[WC] monoclinic Na2TlInS4 in P2/m, #10, cadmium replacing thallium (CdTl), 1 in 4 (remark: doubtful: it includes the strain energy of another functional's geometry): substitution energy = -0.10 eV
[DFT (r2SCAN)] tetragonal SrZn2P2 in I4/mmm, #139: calculated smallest direct gap = 0.930 eV; vs measured: SrZn2P2 (P-3m1): smallest direct gap 1.89 eV (powder, diffuse reflectance)
[DFT (PBEsol)] SrMgNiGa in R3m, La substituting for Sr, 1 in 8: substitution energy = -0.14 eV
[hybrid DFT (HSE06)] cubic Cs2LiBiCl6 in Fm-3m, #225: calculated widest gap near the Fermi level = 4.559 eV, calculated gap between filled and empty levels = 4.559 eV
[DFT (PBEsol)] cubic VW in Fd-3m, #227, (110) facet, 8.7 Å film: work function = 4.86 eV
[DFT-LDA] orthorhombic Au4Si in C2221, #20, (001) facet, 11.7 Å film: density of states within about 0.2 eV of the Fermi level = 0.300 states/eV per atom
[DFT (PBEsol)] monoclinic Tl5BiSe4 in C2/m, #12, (100) facet, 8.4 Å film: surface energy = 0.14 J/m2
[optPBE-vdW] Y8Pt3PSe4 in R-3m, neutral Pt interstitial, 32-atom cell, from the pure elements (remark: doubtful: it includes the strain energy of another functional's geometry): defect formation energy = 1.39 eV